Computed values

- InGaPBi (space group P3m1): AM05 (remark: without LO-TO splitting) highest zone-center phonon 317 cm-1
- KAuTe (space group F-43m): PBEsol (remark: doubtful: the cell is unstable against strain in DFT) elastic constant C11 71.56 GPa, elastic constant C12 25.49 GPa, elastic constant C44 -92.88 GPa
- Cd4CsP2As (space group P4/mmm): SevenNet-0+D3(BJ) (machine-learned potential) elastic constant C44 6.89 GPa, Poisson's ratio (Hill average) 0.345, longitudinal speed of sound in a polycrystal 2.751 km/s, transverse speed of sound in a polycrystal 1.339 km/s, elastic Debye temperature 150.8 K
- Mg2Si (space group Fm-3m), +1.2% uniaxial strain along [001]: r2SCAN (remark: without LO-TO splitting) highest zone-center phonon 280 cm-1 [measured: unstrained Mg2Si (Fm-3m): highest zone-centre phonon = 266.9 cm⁻¹ (300 K, infrared-active TO mode)]
- HfHgLaP3 (space group P21/m): r2SCAN+D3(BJ) density of states within about 0.4 eV of the Fermi level 0.190 states/eV per atom
- In4BSb5 (space group R3m): PBEsol density of states within about 0.2 eV of the Fermi level 0.099 states/eV per atom, shear modulus (Hill average) 20.46 GPa, Young's modulus (Hill average) 53.64 GPa, elastic constant C11 70.89 GPa, elastic constant C12 34.29 GPa, elastic constant C13 29.67 GPa
- SnInAg6 (space group Fm-3m): MS2 volume 18.0 Å³/atom
- CuScHf (space group P4/nmm), on the lattice of HfTiCu: vdW-DF2 density of states within about 0.2 eV of the Fermi level 1.008 states/eV per atom, spin polarisation near the Fermi level -12.57 %, largest spin moment on one atom 0.308 μB
- CaB2O4 (space group Cccm): PBEsol shear modulus (Hill average) 72.55 GPa, Young's modulus (Hill average) 179.3 GPa, Poisson's ratio (Hill average) 0.236, longitudinal speed of sound in a polycrystal 8.192 km/s, transverse speed of sound in a polycrystal 4.816 km/s
- BeHgCd2S4 (space group Pmm2): HSE06 calculated smallest direct gap 1.917 eV
- NiSrF6 (space group R-3m), at 16 GPa: PBEsol (remark: without LO-TO splitting) highest zone-center phonon 690 cm-1
- Ir5Mo (space group Cmmm), at 16 GPa: AM05 density of states within about 0.2 eV of the Fermi level 0.702 states/eV per atom
- NbTa3 (space group Immm), at 8 GPa: MS-B86bl volume 17.1 Å³/atom
- YAl2 (space group I4/mmm): r2SCAN density 3.776 g/cm³, mean distance to the nearest neighbour 2.884 Å, lattice constant a 3.352 Å, lattice constant c 11.18 Å, mean distance from the Al site to its 12 nearest neighbours 3.088 Å [measured: YAl2 (Fd-3m): density = 3.933 g/cm³ (X-ray density)]
- AgNa3K4O4 (space group I-42m): MACE-MPA-0 (machine-learned potential) volume 17.5 Å³/atom
- Cu2ScMg (space group Fm-3m): HSEsol volume 15.9 Å³/atom
- In3AuAs2Te2 (space group P-4m2): PET-OMat-S (machine-learned potential) volume 32.0 Å³/atom
- FeF4 (space group Cmmm), -0.75% uniaxial strain along [100]: LDA (remark: not the ground state) calculated band gap 0.00 eV
- GaNiGe (space group P4/nmm): PBEsol+DMFT largest lasting moment of a d shell in the paramagnet 0.028 μB, largest instantaneous moment of a d shell 0.969 μB, mass enhancement of the quasiparticles 1.109
- NbCsS3 (space group Amm2): r2SCAN (remark: doubtful: it relaxed to a cell whose proportions differ from the given one's by over 8%) lowest optical phonon at the zone centre (negative if imaginary) 33.10 cm⁻¹
- ZrNiF6 (space group R-3): PBEsol formation energy -2.94 eV/atom
- ordered Sc0.5Al0.5N (space group I41/amd), -1.5% biaxial strain in the (110) plane: r2SCAN+rVV10 calculated smallest direct gap 1.295 eV
- InAs (space group I4/m): HSE06 calculated band gap 0.00 eV [measured: InAs (F-43m): band gap = 0.41 eV (12 K, photoluminescence)]
- NiAs-type NbS, -2% uniaxial strain along [1-100]: r2SCAN lattice constant a 3.255 Å, lattice constant c 6.663 Å, density 6.696 g/cm³, mean distance to the nearest neighbour 2.518 Å, shortest distance from S to its first shell of neighbours 2.518 Å, longest distance from S to its first shell of neighbours 2.523 Å [measured: unstrained NbS (NiAs type, P63/mmc): a = 3.32, c = 6.46 Å (with excess S, X-ray powder diffraction)]